Calculated properties

magnesium mercury cadmium telluride (MgHg₂Cd₂Te₅) (I4̄m2), light: lamp, lifetime: 1, gap: HSE06, bands: semilocal by HSE06, with r2SCAN's spin-orbit correction => calculated band gap in the cell 0.91 eV
Sc-Co-Zn compound Sc₂CoZn (P4/mmm) by r2SCAN meta-GGA => shear modulus 53 GPa, Young's modulus 132 GPa
cubic spinel Zn₂GeO₄ by r2SCAN meta-GGA => bulk modulus 195 GPa; vs expt.: Zn2GeO4 (R-3): bulk modulus 117.8 GPa (powder, 295 K, synchrotron X-ray diffraction in a diamond anvil cell)
cubic Li3Bi (Fm-3m) by r2SCAN meta-GGA => density 5.06 g/cm³, energy above competing phases 6 meV/atom, cohesive energy 2.38 eV/atom; vs expt.: density 5.03 g/cm³ (X-ray density)
ZrAg₂TeO₆ (R3̄) by HSE06 hybrid DFT => calculated least direct gap 3.58 eV
Co-Cr-Al compound Co₂CrAl (Fm3̄m), (210) surface plane by r2SCAN meta-GGA => work function 4.27 eV
hafnium titanium nitride (Hf₂TiN₂) (C2/m), (201̄) surface plane by r2SCAN meta-GGA => work function 3.07 eV
Ca3PI3 (I4132) by r2SCAN meta-GGA => bulk modulus 24 GPa
monoclinic NbInO₄ by HSE06 hybrid DFT => magnetic moment 0.00 μB per atom
lead bismuth telluride (Pb₄Bi₂Te₇) (R3̄m) by HSE06 hybrid DFT => calculated least direct gap 1.06 eV
cesium vanadium nitride (CsVN₂) (Fd3̄m) by AFQMC on cohesion (against r2SCAN) => correction by AFQMC to the cohesive energy -0.04 eV per atom
PrMgGa (P-62m) by r2SCAN meta-GGA => volume 24.7 Å³ per atom; vs expt.: volume 24.39 Å³/atom (diffraction)
Ba3(BO3)P (P63/mmc) by r2SCAN+rVV10 => formation energy -2.54 eV per atom
Cu2BeSnS4 (I-42m) by HSE06 hybrid DFT => calculated least direct gap 1.16 eV
titanium zinc oxide (Ti₄Zn₂O) (Fd3̄m) by r2SCAN meta-GGA => shear modulus 72 GPa, Young's modulus 187 GPa
lanthanum indium germanide (La₂InGe₂) (P4/mbm), (110) surface plane by r2SCAN meta-GGA => work function 3.21 eV
calcium molybdenum oxide (Ca₃Mo₂O₇) (Cmc2₁) by HSE06 hybrid DFT => Young's modulus in HSE06 182 GPa, shear modulus 69.7 GPa, bulk modulus in HSE06 158 GPa, polycrystalline Poisson's ratio 0.308
BaCa2P2 (P-3m1) by diffusion Monte Carlo on cohesion (with LDA's fixed nodes, against r2SCAN+rVV10) => correction by diffusion Monte Carlo to the cohesive energy -0.27 eV per atom
Sr₅B₃O₉Br (C222₁) by PBE0 => calculated least direct gap 6.45 eV, density 4.27 g/cm³, energy above competing phases 11 meV/atom
sodium gadolinium oxide (NaGdO₂) (I4₁/amd) by r2SCAN meta-GGA => magnetic moment 0.00 μB per atom
Th2AlSi2 (Immm) by r2SCAN meta-GGA => volume 22.3 Å³ per atom
rosiaite-type MnSb₂O₆ by derived from the RPA on the spins' coupling (on r2SCAN+U's orbitals) (remark: too small to rank the orders) => lead of the best antiparallel order over parallel spins by the RPA 2 meV per magnetic atom
CrNdTeO₆ (P3̄1c) by the RPA on the spins' coupling (on r2SCAN+U's orbitals) (remark: too small to rank the orders) => lead of parallel spins by the RPA -4 meV per magnetic atom
scandium platinum germanide (Sc₄Pt₇Ge₆) (Im3̄m), (211) surface plane by r2SCAN meta-GGA => work function 4.01 eV